DFT results

C4H4N8 (P21/c), at 1 GPa by PET-MAD-S 1.6+D3(BJ) (machine-learned potential) => atomic volume 9.5 Å3/atom [experiment: C4H4N8 (P21/c) at ambient pressure: volume = 10.39 Å³/atom (93 K, diffraction)]
Mn₆S₃SeTe₂ (Cm, #8), keeping the Zn₆S₃SeTe₂ lattice by DFT (PBEsol) (remark: doubtful: the cells may differ in a second way, such as a distortion that only some of them made, so their differences needn't come from the stated change) => mean NN distance 2.386 Å
Pb₂Mg₃SnS₆ (P3m1, #156) by TM => calculated energy band gap 0.00 eV
La₅ZnPb₃ (P6₃/mcm, #193), +0.8% biaxial strain parallel to (0001) by hybrid DFT (HSE06) => calculated energy band gap 0.00 eV
Hf₄AlC₂Se (P6̄m2, #187), +1.5% equibiaxial strain in (0001), other strain components zero by optB88-vdW => D(E) averaged from about 0.2 eV below to about 0.2 eV above E_F 0.201 states/eV per atom
Cu₂In₂S₃Te (C2, #5) by MACE-MPA-0+D3(BJ) (machine-learned potential) => lowest optical-branch frequency at the BZ center (negative for an imaginary mode) 60.79 cm-1
HgMgSeTe (P-4m2) by PET-OMat-S (machine-learned potential) => lowest optical-branch frequency at the BZ center (negative for an imaginary mode) 24.57 cm-1
KGaGeO4 (I-4), -2% uniaxial strain along [110] by DFT (r2SCAN) => CBM effective mass 0.52 mₑ
SrMnNiGe₂ (F222, #22), ordered variant in F222 by SOGGA => D(E) averaged from about 0.4 eV below to about 0.4 eV above E_F 0.721 states/eV per atom, electron spin polarization in an energy window around E_F -7.45 %, largest on-site spin moment 3.282 Bohr magnetons
Sc2GaAlN4 (I-4) by DFT (r2SCAN) (remark: without LO-TO splitting) => ω_max(Γ) 657 cm-1
NiBi₂O₆ (P4₂/mnm, #136), ferromagnetic (001) planes stacked antiferromagnetically by WC => calculated energy band gap 0.00 eV
Ba₆SnSiO₂ (P4/mmm, #123) by LAK (remark: doubtful: it includes the strain energy of another functional's geometry) => E_f -1.43 eV atom⁻¹